Calculated properties

Crystal	Symmetry	Case	Functional	Result	experiment
orthorhombic Re2VB4	Immm	-	DFT-PBE	magnetic moment 0.00 μB/atom	-
orthorhombic AuKTe	Pmma	-	DFT-r2SCAN	electronic permittivity 5.47	-
La2NiIrSi6	P4mm	-	r2SCAN+rVV10	formation energy -0.79 eV/atom	-
LiZnAl2	P4/mmm	-	DFT-PBEsol	magnetic moment 0.00 μB/atom	-
hexagonal TiMgB4	P6/mmm	-	DFT-r2SCAN	resistivity at 300 K of a square wire 8 nm wide in r2SCAN 19.8 μΩ cm	-
triclinic BiLi3BrCl5	P1	-	DFT-r2SCAN	formation energy -1.64 eV/atom	-
rhombohedral WO3	R3c	-	DFT (LDA)	volume 13.2 Å³/atom	WO3 (P21/c): volume 13.24 Å³/atom (diffraction)
trigonal Nb3ZnLiO9	P3c1	-	DFT-r2SCAN	volume 11.6 Å³/atom	-
triclinic BiAgLi2Se3	P-1	-	G0W0 with spin-orbit coupling	computed band gap 1.72 eV	-
BaPd2In2	P4/nmm	wavelength: 532, thickness: 10	PBEsol, from the optical spectrum	plasma energy of the free electrons 4.42 eV	-
cubic HgCa2Si	Fm-3m	-	DFT-r2SCAN	volume 24.9 Å³/atom	-
monoclinic KSbO2	C2/c	-	DFT-r2SCAN	highest vibration at Γ, without the longitudinal shift 613 cm⁻¹; frequency of the strongest infrared line 274 cm⁻¹; share of the strongest infrared line in the strength of all 54 %; strength of the strongest infrared line 1162 km/mol per formula unit; strength per volume of all the infrared lines 28.48 km/mol per Å³	-